{"formula": "Al3B2As5", "sg": "No. 44", "xc": "DFT (PBEsol)", "volume per atom [Å3/atom]": 19}
{"formula": "In2TaTi3", "sg": "No. 123", "xc": "hybrid DFT (HSE06)", "volume per atom [Å3/atom]": 18}
{"formula": "HfTiSe4", "sg": "Pmn21", "xc": "DFT (PBEsol)", "volume per atom [Å3/atom]": 24}
{"formula": "Al2GaScN4", "sg": "No. 65", "case": "uniaxial strain ∥ [100]: +1.2%", "xc": "TM", "volume per atom [Å3/atom]": 10}
{"formula": "Au2Nb3", "sg": "No. 139", "case": "biaxially strained by -2.4% in the (001) plane", "lab value": "unstrained Au2Nb3 (I4/mmm): volume 17.34 Å³/atom (diffraction)", "xc": "MACE-MPA-0 (machine-learned potential)", "volume per atom [Å3/atom]": 18}
{"formula": "KCl2", "sg": "I4/mmm", "xc": "hybrid DFT (HSE06)", "volume per atom [Å3/atom]": 35}
{"formula": "c-trizirconium tetranitride", "case": "biaxially strained by +0.5% in the (110) plane", "lab value": "unstrained Zr3N4 (I-43d): volume 10.94 Å³/atom (diffraction)", "xc": "DFT (r2SCAN)", "volume per atom [Å3/atom]": 11}
{"formula": "PtS", "sg": "P42/mmc", "lab value": "volume 18.36 Å³/atom (diffraction)", "xc": "BEEF-vdW", "volume per atom [Å3/atom]": 19}
{"formula": "Ba3Be3As2PH3", "sg": "R3", "xc": "SCAN+rVV10", "volume per atom [Å3/atom]": 18}
{"formula": "TlCs4Cl5", "sg": "No. 79", "xc": "DFT (r2SCAN)", "volume per atom [Å3/atom]": 41}
{"formula": "thortveitite-type indium pyrosilicate", "case": "uniaxial strain ∥ [001]: -2%", "lab value": "unstrained In2Si2O7 (C2/m): volume 11.89 Å³/atom (300 K, diffraction)", "xc": "r2SCAN+D3(BJ)", "volume per atom [Å3/atom]": 12}
{"formula": "tellurium disulfide (TeS2)", "sg": "No. 166", "xc": "PET-OMAD-S+D3(BJ) (machine-learned potential)", "remark": "doubtful: it relaxed to a cell whose proportions differ from the given one's by over 8%", "volume per atom [Å3/atom]": 23}
{"formula": "Nb6AgNaO16", "sg": "No. 5", "xc": "DFT (r2SCAN)", "volume per atom [Å3/atom]": 12}
{"formula": "fluorite-type SrCl2", "sg": "Fm-3m", "case": "-2.4% biaxial strain in the (111) plane", "lab value": "unstrained SrCl2 (Fm-3m): volume 28.30 Å³/atom (diffraction)", "xc": "DFT (PBEsol)", "volume per atom [Å3/atom]": 27}
{"formula": "NiIrV", "sg": "No. 194", "xc": "DFT (r2SCAN)", "volume per atom [Å3/atom]": 13}
{"formula": "V2TiC2", "sg": "No. 166", "xc": "DFT (PBEsol)", "volume per atom [Å3/atom]": 10}
{"formula": "L12 Ni3Ge", "sg": "Pm-3m", "xc": "PET-OMat-S (machine-learned potential)", "volume per atom [Å3/atom]": 11}
{"formula": "2H-stannic sulfide", "sg": "No. 164", "xc": "optPBE-vdW", "volume per atom [Å3/atom]": 24}
{"formula": "RuAuZnSn", "sg": "F-43m", "xc": "MACE-MPA-0 (machine-learned potential)", "volume per atom [Å3/atom]": 17}
{"formula": "Cu2Hf", "sg": "No. 191", "case": "biaxially strained by +2.25% in the (0001) plane", "xc": "hybrid DFT (HSE06)", "volume per atom [Å3/atom]": 16}
{"formula": "AuZn", "sg": "No. 166", "case": "2/2 superlattice", "lab value": "AuZn (Pm-3m): volume 15.58 Å³/atom (diffraction)", "xc": "PET-OMat-S (machine-learned potential)", "volume per atom [Å3/atom]": 17}
{"formula": "KAg2AlF6", "sg": "Fm-3m", "xc": "MS0", "volume per atom [Å3/atom]": 15}
{"formula": "Sn3HfS3Se5", "sg": "No. 156", "xc": "r2SCAN+D3(BJ)", "volume per atom [Å3/atom]": 25}
{"formula": "ordered AlP0.5As0.5", "sg": "No. 166", "case": "biaxially strained by +1.6% in the (0001) plane", "xc": "DFT (r2SCAN)", "volume per atom [Å3/atom]": 17}
{"formula": "GaAlN2", "sg": "P4/mmm", "case": "+3% uniaxial strain along [100]", "xc": "N12", "volume per atom [Å3/atom]": 9}
{"formula": "Y4N2Br3Cl3", "sg": "Cm", "xc": "MS1", "volume per atom [Å3/atom]": 26}
{"formula": "Ti2Zr2GeSi", "sg": "No. 99", "case": "biaxially strained by -1% in the (001) plane", "xc": "HISS", "volume per atom [Å3/atom]": 17}
{"formula": "cubic Na3Sb", "sg": "Fm-3m", "lab value": "Na3Sb (P63/mmc): volume 29.48 Å³/atom (diffraction)", "xc": "hybrid DFT (HSE06)", "volume per atom [Å3/atom]": 26}
{"formula": "MgCu2Ga", "sg": "P4/mmm", "xc": "HISS", "volume per atom [Å3/atom]": 14}
{"formula": "Al5P4Sb", "sg": "R3m", "xc": "GFN1-xTB (tight binding)", "volume per atom [Å3/atom]": 22}
{"formula": "Al4Ag", "sg": "No. 187", "xc": "DFT (PBEsol)", "volume per atom [Å3/atom]": 16}
{"formula": "Bi2VO5", "sg": "Cmc21", "xc": "DFT-LDA", "remark": "doubtful", "volume per atom [Å3/atom]": 15}